Calculated properties

Within PBEsol, α-cristobalite SiO2 (space group P41212) is found to have a computed band-gap energy of 5.55 eV. In experiments on SiO2 (phase not stated), the band gap is 9.0 eV (indirect).
Within r²SCAN, NbWO5 (space group I4mm) (under 6 GPa) is found to have a computed band-gap energy of 0.00 eV.
Within PBEsol, ScGe2TaO6 (space group Fm-3m) is found to have a computed band-gap energy of 1.56 eV.
Within PBEsol, GeSi3O8 (space group P3) ((0001) in-plane biaxial strain of +2.4%) is found to have a computed band-gap energy of 4.63 eV.
GdYP2 (space group R-3m) was studied in r²SCAN, where its computed band-gap energy equals 0.00 eV.
GaBN2 (space group R3m) (at 10 GPa) was studied in LDA (VWN), where its computed band-gap energy equals 2.80 eV.
Cd3Se3O10 (space group P21) ((010) in-plane biaxial strain of -3%) was studied in PBE0@PBE, where its computed band-gap energy equals 5.72 eV. As measured, unstrained Cd3Se3O10 (P21) has a band gap of 4.39 eV (298 K, UV-vis diffuse reflectance).
Within HSE06, SrCaRuO4 (space group I4mm) is found to have a computed band-gap energy of 0.00 eV.
TaNb3N4 (space group R-3m) (under 2.5 GPa) was studied in r²SCAN, where its computed band-gap energy equals 0.00 eV.
HfZr2SiO8 (space group Pmm2) was studied in PBE, where its computed band-gap energy equals 1.73 eV.
Within HSE06@PBE, InGa2N3 (space group Cm) (Cm order with 44% unlike pairs) is found to have a computed band-gap energy of 1.66 eV.
BeCd2HgTe4 (space group Pm) ((010) in-plane biaxial strain of -1.5%) was studied in PBE0@PBE, where its computed band-gap energy equals 2.02 eV.
Within HSE06, a sheet of InSe (-0.5% biaxial strain in its plane) is found to have a computed band-gap energy of 2.32 eV.
TaGeSi (space group P3212) ((11-20) in-plane biaxial strain of +1%) was studied in PBE, where its computed band-gap energy equals 0.00 eV. Experiment gives unstrained TaGeSi (phase not stated) a band gap of 0 eV (metallic, no gap).
Within r²SCAN, HfRhGe (space group P-62m) (under 2 GPa) is found to have a computed band-gap energy of 0.00 eV.
Within HSE06, rhombohedral BaTiO3 (space group R3m) (+2% uniaxial strain along [0001], other dimensions held) is found to have a computed band-gap energy of 4.17 eV. In experiments on BaTiO3 (perovskite), the band gap is 3.2 eV (approximate, undoped).
Na2ZnO2 (space group Ibam) was studied in HSE06@PBE, where its computed band-gap energy equals 3.02 eV.
orthorhombic Sb2O3 (space group Pccn) was studied in LAK, where its computed band-gap energy equals 2.44 eV. Measurements on Sb2O3 (Pccn) find an optical gap of 3.3 eV (orthorhombic).
Li4SrSe2Br2 (space group P4/mmm) was studied in PBE+D3(BJ), where its computed band-gap energy equals 2.66 eV.
Within HSE06, Ag2ClBr (space group P3m1) is found to have a computed band-gap energy of 2.47 eV.
Zr2Ti4NbN7 (space group R-3m) (+1.5% biaxial strain in the (0001) plane, other dimensions held) was studied in PBE, where its computed band-gap energy equals 0.00 eV.
orthorhombic BaF2 (space group Pnma) was studied in r²SCAN, where its computed band-gap energy equals 7.75 eV. As measured, BaF2 (Fm-3m) has a band gap of 10.6 eV.
ScIn3N4 (space group Pm-3m) (-1.5% biaxial strain in the (001) plane) was studied in SCAN, where its computed band-gap energy equals 0.56 eV.
Within PBE+D3, CsNaH2O2 (space group Pm) is found to have a computed band-gap energy of 2.51 eV.
Li2ZrWO6 (space group R3) was studied in GW (G₀W₀@PBEsol), where its computed band-gap energy equals 4.65 eV.
WMoO6 (space group P21/m) ((001) in-plane biaxial strain of +2%) was studied in HSE06@PBE, where its computed band-gap energy equals 3.24 eV.
Within LDA (VWN), Sc5Pb3 (space group P63/mcm) is found to have a computed band-gap energy of 0.00 eV.
MgZnO2 (space group Pmn21) was studied in PBEsol+U, where its computed band-gap energy equals 2.35 eV. As measured, Mg0.5Zn0.5O (alloy) has a band gap of 4.5 eV (film, metastable solid solution).
Within r²SCAN, AuCuSn8 (space group C222) ([100] axis strained uniaxially by -1%) is found to have a computed band-gap energy of 0.00 eV.
ScGaN2 (space group R-3m) (on the lattice of ScInN2) was studied in PW91, where its computed band-gap energy equals 0.74 eV.
Within HSE06, Ge11Si3 (space group Cm) is found to have a computed band-gap energy of 0.98 eV.
GaP (space group F-43m) (at the lattice parameters of GaAs) was studied in HSE06@PBE, where its computed band-gap energy equals 1.64 eV. As measured, unstrained GaP (F-43m) has a band gap of 2.26 eV (approximate).